{"formula": "LaTaO4", "sg": "Cmc21", "case": "Mo substituting for La, 1 in 4", "xc": "HSE", "computed HOMO-LUMO gap [eV]": 2.438, "total magnetic moment per cell [Bohr magnetons]": 3}
{"formula": "(101) Li₆S₂Se surface", "sg": "I4/mmm", "case": "thickness t = 7.9 Å", "xc": "HSE", "conduction band minimum below the vacuum level [eV]": 1.4}
{"formula": "ScCu4P2", "case": "(11-20) film, about 8 Å thick (on the ordered crystal's own axes), with Co for the outermost Cu", "xc": "HSE", "magnetic moment per atom [μB per atom]": 0.5}
{"formula": "CaInB2O6", "sg": "R-3", "case": "C substituting for B, 1 in 8", "xc": "r2SCAN+SOC", "substitution energy E_sub [eV]": 0.6}
{"formula": "(110) Sc₅Ir₄In surface", "sg": "P4/mmm", "case": "thickness t = 8.8 Å", "xc": "r²SCAN", "average nearest-neighbor distance [Å]": 2.725, "slab thickness between the outermost nuclei [Å]": 7.078, "shortest interatomic distance d_min [Å]": 2.661}
{"formula": "(001) SrCa₂Te₃ surface", "sg": "Immm", "case": "thickness t = 6.8 Å", "xc": "HSE12+SOC", "ionization energy [eV]": 4.5}
{"formula": "(010) MgAg₅Ga₆ surface", "sg": "C2/m", "case": "thickness t = 4.4 Å", "xc": "HSE", "computed Eg [eV]": 0.0}
{"formula": "Mg₅InY₈Ga₂", "sg": "Cmmm", "case": "near configuration", "xc": "LDA", "remark": "doubtful: it includes the strain energy of another functional's geometry", "pair interaction energy (negative = attractive) [eV]": 0.147}
{"formula": "Ge3Si7", "sg": "I-4m2", "expt.": "Si0.70Ge0.30 (alloy, amorphous): optical gap 1.5 eV (film, hydrogenated (a-Si1-xGex:H))", "xc": "HSEsol", "computed largest gap near EF [eV]": 0.893, "computed HOMO-LUMO gap [eV]": 0.893}
{"formula": "LaZn₄", "sg": "Cmcm", "expt.": "volume 20.01 Å³/atom (296 K, diffraction)", "xc": "GGA-PBEsol", "volume per atom [Å^3/atom]": 19}
{"formula": "MgNiO2", "sg": "Pmmm", "case": "Cu substituting for Ni, 1 in 8", "xc": "GGA-PBEsol", "total magnetic moment per cell [Bohr magnetons]": 1, "largest single-site spin moment (m_max) [Bohr magnetons]": 1.271}
{"formula": "CaPtAl", "case": "(100) film, about 7 Å thick, with Si for the outermost Al", "xc": "HSE", "work function Φ [eV]": 4.1}